compound  space group  system  lab value  method  remark  result
Cd2In3GaO8  R-3m, no. 166  biaxial ε∥ = -1.6%, (0001) plane  -  PBE  -  a 6.420 Å; cell length c 15.86 Å; ρ 6.750 g/cm³; average nearest-neighbor distance ⟨dNN⟩ 2.112 Å; shortest O–neighbor distance in the first coordination shell 2.060 Å; largest O–ligand distance in the first coordination shell 2.204 Å
B12GeC2  Cm, no. 8  -2.4% strain applied along the [001] axis  -  PBEsol  -  a 8.895 Å; b lattice parameter 5.721 Å; cell length c 5.443 Å; ρ 3.164 g/cm³; average nearest-neighbor distance ⟨dNN⟩ 1.645 Å; shortest Ge–neighbor distance in the first coordination shell 1.919 Å
BiSbTe3  -  2D form, uniaxial strain of +1.5% in the sheet plane, transverse to the shortest primitive vector  -  PBE+D4  -  CBM depth below vacuum 4.35 eV
MgZnO2  P4/mmm, no. 123  -  -  LDA  -  ρ 5.469 g/cm³; average nearest-neighbor distance ⟨dNN⟩ 2.095 Å
Zn2HfSnO6  R3, no. 146  P = 4 GPa  -  MACE-MPA-0+D3(BJ) (machine-learned potential)  -  atomic volume 11.4 A^3/atom
Ge3Si3N8  R3, no. 146  -  -  PBEsol  -  compression modulus 229 GPa
Y2Ni2O3S3  P-4m2, no. 115  -  -  PBEsol  -  atomic volume 14.5 A^3/atom
Sr2RuNbO6  C2/m, no. 12  -  -  PBEsol  -  atomic volume 12.4 A^3/atom
Ga2AlBN4  Cm  -  -  AM05  -  CBM effective mass 0.33 m0
Ta3NiSi4  Pm, no. 6  -  -  PBEsol  -  ρ 10.29 g/cm³; average nearest-neighbor distance ⟨dNN⟩ 2.402 Å; a 4.895 Å; b lattice parameter 3.743 Å; cell length c 6.383 Å; β (conventional cell) 100.1 deg
CdZn4S5  R3m, no. 160  under +3% shear between [0001] and [1-100]  -  PET-MAD-S 1.6 (machine-learned potential)  -  E(ε) − E(0) 1.244 meV atom⁻¹; tangential stress 0.663 GPa
SnSbCl  P3m1, no. 156  P = 6 GPa  -  PBE+D3(BJ)  -  volume change -13.03 %
Sr2NiVO6  P4/mmm, no. 123  -  -  PET-OMat-S (machine-learned potential)  -  compression modulus 130 GPa
CeO2 (ceria)  I4_1/amd, no. 141  -  CeO2 (fluorite, Fm-3m): band gap 3.25 eV (powder, diffuse reflectance)  PBE  -  calculated Eg 1.46 eV
SiGe  R-3m, no. 166  -  -  Tersoff (force field)  -  G_Hill 55.90 GPa; Young's modulus (Voigt–Reuss–Hill average) 137.9 GPa; C11 168.7 GPa; C12 50.71 GPa; C13 40.77 GPa; C33 174.7 GPa
BaAg2Ga  R-3m, no. 166  biaxial ε∥ = +1.5%, (0001) plane  -  r2SCAN  -  calculated Eg 0.00 eV
δ-TaN  Fm-3m  -  -  PBE  -  average DOS within approximately ±0.2 eV of the Fermi level 0.408 states/eV per atom
WMoTe4  -  2D form, biaxially strained in plane by -2%  -  PBE0@PBE  -  calculated Eg 2.29 eV
LaIn3  Pm-3m, no. 221  -  -  PBEsol  -  compression modulus 59 GPa
zinc blende boron phosphide  -  -  band gap 2.0 eV (298 K)  PBE0  -  calculated Eg 2.81 eV
Ga4Al3As7  Cm, no. 8  biaxial ε∥ = +1.2%, (100) plane  -  MACE-MPA-0 (machine-learned potential)  -  atomic volume 23.9 A^3/atom
MoAs (molybdenum monoarsenide)  I4_1md, no. 109  -  -  PBE  -  atomic volume 16.6 A^3/atom
moissanite-6H (silicon carbide)  -  (0001)-plane biaxial strain: +1.5%, cell clamped out of plane  unstrained SiC (6H, P63mc): electron mass 0.61 m_e  r2SCAN  -  CBM effective mass 0.44 m0
Pt3Zn3Sn2  Pmm2, no. 25  -1.6% strain applied along the [100] axis  -  PBEsol  -  a 4.001 Å; b lattice parameter 5.741 Å; cell length c 5.910 Å; ρ 12.46 g/cm³; average nearest-neighbor distance ⟨dNN⟩ 2.635 Å; shortest Sn–neighbor distance in the first coordination shell 2.780 Å
Pb3ZrPtSe7  I4mm, no. 107  -  -  PBE  -  average DOS within approximately ±0.4 eV of the Fermi level 0.331 states/eV per atom
NbPt2S2Te4  P3m1, no. 156  biaxial ε∥ = +2%, (0001) plane  -  PBEsol  -  average DOS within approximately ±0.2 eV of the Fermi level 0.604 states/eV per atom
zinc blende cadmium telluride  -  -  shear modulus 14.2 GPa, Young's modulus 36.52 GPa (cubic), C11 53.5 GPa (cubic), C12 37.4 GPa (single crystal, 300 K), C44 20.2 GPa (at room temperature, on a single crystal)  LDA  -  G_Hill 15.32 GPa; Young's modulus (Voigt–Reuss–Hill average) 41.39 GPa; C11 58.46 GPa; C12 40.05 GPa; C44 21.56 GPa
ScInAlN3  I4mm  -  -  PBEsol  doubtful  average ε∞ 9.036
w-indium nitride  -  -  InN (F-43m): highest zone-centre phonon 457 cm⁻¹ (film, Raman scattering)  PW91  without LO-TO splitting  highest-frequency Γ mode without LO–TO splitting 528 cm^-1
Sc6AlN7  C2/m  -  -  r2SCAN+rVV10  -  formation energy from the elements -2.11 eV per atom
SnSi4Ge5  Imm2, no. 44  biaxial ε∥ = +1%, (001) plane  -  r2SCAN  -  E(ε) − E(0) 1.870 meV atom⁻¹; ⟨σ∥⟩ (tension positive) 1.421 GPa
Ge5Si7  P3m1, no. 156  biaxial ε∥ = -0.5%, (10-10) plane  -  Tersoff (force field)  -  E(ε) − E(0) 0.613 meV atom⁻¹; ⟨σ∥⟩ (tension positive) -0.941 GPa